S1 Se1 Zr1 [P3m1]; HSE06@PBE; calculated band gap: 1.29 eV; vs lab value: S1 Se1 Zr1 (P-3m1): band gap 1.46 eV (single crystal, n-type, approximate)
Cd1 Mg1 S1 Se1(11-20) [P3m1], 8.3 Å film; r²SCAN; EA: 3.70 eV
S2 Sc2 Se1, free-standing 2D crystal; PBE (remark: doubtful); ionization energy: 6.50 eV
stishovite (SiO2) [P42/mnm], (110) surface, 12.0 Å film; PBE+D3(BJ); ionization energy: 7.98 eV; vs lab value: SiO2 (amorphous): ionisation energy 9.4 eV
C1 Si3 [P3m1]; MACE-MPA-0 (machine-learned potential); V/N: 14.6 A^3/atom
C1 Hf1 N2 Zr2 [P3m1], hydrogen at the nitrogen position (HN) (next to 3 Hf and 3 Zr), 1 in 8; AM05 (remark: doubtful: it includes the strain energy of another functional's geometry); energy of substitution: 2.98 eV
K2PtH4 [I4/mmm], (100) surface, 14.2 Å film; RPBE (remark: doubtful: it includes the strain energy of another functional's geometry); specific surface energy: 0.20 J/m^2
Cr1 Se4 Ta3 Te4, free-standing 2D crystal; LDA (remark: not the ground state); ⟨dNN⟩: 2.559 angstrom; thickness between the outermost atoms: 3.957 angstrom; lattice parameter a: 3.415 angstrom; b lattice parameter: 12.02 angstrom; average nearest-neighbor distance around Se (CN = 3): 2.527 angstrom; average nearest-neighbor distance around Te (CN = 3): 2.745 angstrom
tetragonal BaFe2As2 [I4/mmm]; PBEsol; lattice parameter a: 3.908 angstrom; lattice parameter c: 12.34 angstrom; vs lab value: a = 3.96, c = 12.99 Å (tetragonal, 298 K)
Al2 In1 O6 Sc1 [R3]; SevenNet-0 (machine-learned potential); V/N: 10.3 A^3/atom
L12 Fe3Ga(111), 8.3 Å film; MACE-MPA-0 (machine-learned potential); specific surface energy: 1.73 J/m^2
Ge5Si2C5 [Pm], neutral C vacancy (site 5 of 5), 24-atom cell, from the pure elements; SCAN (remark: doubtful: it includes the strain energy of another functional's geometry); formation energy E_f: 0.81 eV
tetragonal WO3(100) [P4/ncc], 5.3 Å film; PBEsol; EA: 5.87 eV; vs lab value: WO3 (P21/c): electron affinity 6.4 eV
Hf1 Nb2 Zn6 Zr3 [Cmm2]; SevenNet-0 (machine-learned potential); transverse wave speed cT in a polycrystalline solid: 1.231 km/s; Debye temperature (elastic): 158.5 K
Pb3Sn2S5 [C2/m], (010) surface, 4.2 Å film; HSE06; ionization energy: 5.29 eV
Ru1 Ta2 W1 [P4/mmm], hafnium at the tantalum position (HfTa), 1 in 16; PET-OMAD-S (machine-learned potential); energy of substitution: -0.12 eV
ordered InAs0.5Sb0.5(100) [Pmn2_1], 6.8 Å film; PBE+D4; EA: 4.25 eV
zinc-blende AlP(110), 9.7 Å film; PBE; ionization energy: 5.61 eV
Co1 Fe1 Ni1(010) [Imm2], 5.3 Å film; PBEsol; work function: 4.79 eV
Al1 Ta1(10-10) [R-3m], 6.7 Å film; PBE; average DOS within approximately ±0.2 eV of the Fermi level: 0.845 states/eV per atom
As4 Ga1 In5 P1 Sb1 [Cm]; HSE06 (remark: doubtful: it includes the strain energy of another functional's geometry); energy of mixing ΔE_mix (reference states: In5GaPSb5 and In5GaPAs5, both in space group Cm): 17.59 meV/atom
2H-SiC [P6_3mc]; PBE0; calculated max. energy gap near EF: 3.923 eV; calculated gap between the highest occupied and lowest unoccupied levels: 3.923 eV; vs lab value: band gap 3.3 eV (2H, 298 K, indirect, approximate)
CsK3Na4Se4 [P-43m]; r²SCAN; ΔEf: -1.18 eV atom⁻¹
Co4 Sn2 Ti1 V1 [P4/mmm]; WC; calculated band gap: 0.00 eV
Ga1 In1 O6 Sc2 [Cm], neutral vacant oxygen site (VO) (next to 2 Ga), 30-atom cell; r²SCAN; mean outward relaxation of the nearest neighbours around the defect: -0.348 angstrom; largest host-atom relaxation distance: 0.398 angstrom
Al2 N3 Y1(110) [Cmc2_1], 5.0 Å film; HSE06@PBE; EA: 1.54 eV
Cs1 O3 Sb1 [Pm-3m]; PBEsol; bulk modulus: 128 GPa
Ge5 Si1 [Cm], neutral silicon antisite on the germanium site (SiGe) (site 3 of 5), under +1.5% of biaxial strain in the (11-20) plane ({110} on the underlying cubic axes), 24-atom cell; PBE; mean outward relaxation of the nearest neighbours around the defect: -0.038 angstrom; largest host-atom relaxation distance: 0.046 angstrom
SnGeSe4 [I-4], In substituting for Sn, under +1.5% of biaxial strain in the (001) plane, 1 in 5; PBEsol (remark: doubtful: the moment doesn't fit the electron count, so bands are partly filled on this k-mesh); net spin magnetisation per cell: 0.858 μ_B; largest local magnetic moment (spin contribution): 0.069 μ_B
wurtzite MgO(11-20) [P6_3mc], 6.6 Å film; HSE06@PBE; calculated Eg^dir: 4.669 eV; vs lab value: bulk MgO (rocksalt, Fm-3m): band gap 7.67 eV (direct)
O1 S2 Sb2 [C2/m]; rev-vdW-DF2; V/N: 21.8 A^3/atom; vs lab value: O1 S2 Sb2 (P-1): volume 22.01 Å³/atom (diffraction)
wurtzite SiGe [P63mc], (10-10) surface, 13.5 Å film, hydrogen-capped; PBEsol; calculated Eg^dir: 0.609 eV